Simulation summary

- C3Si2Ti in P3m1, #156: DFT-LDA (remark: doubtful) me* 1.04 m_0
- Al2O6PbTi in R32, #155, at 6 GPa: r2SCAN meta-GGA computed E_gap 0.85 eV
- HfNi5 in F-43m, #216, [110] axis strained uniaxially by -3%: DFT (PBE) volume per atom 12.2 Å^3/atom
- SeTe3VW in P3m1, #156: DFT (PBE) maximum local spin moment 1.277 Bohr magnetons
- AsBrNaY in P4/mmm, #123, biaxially strained by -3% in the (001) plane: optB88-vdW lowest optical-branch frequency at the BZ center (negative for an imaginary mode) 62.50 1/cm
- silicon dioxide in P6_222, #180, [1-100] axis strained uniaxially by -1.2%: DFT (PBEsol) me* 0.52 m_0; vs experiment: SiO2 (amorphous): electron mass 0.5 m_e (film, tunnelling effective mass, thermally grown thin oxide, Fowler-Nordheim tunnelling)
- titania in Fd-3m, #227, at 3 GPa: MACE-MPA-0 (machine-learned potential) volume per atom 24.0 Å^3/atom; vs experiment: TiO2 (P42/mnm) at ambient pressure: volume 10.38 Å³/atom (diffraction)
- CNTiV in P4/mmm, #123, ε = +2% along [001], all other strain components zero: PW91 D(E) averaged from about 0.2 eV below to about 0.2 eV above EF 0.557 states/eV per atom, average Fermi velocity 4.720 10⁵ m/s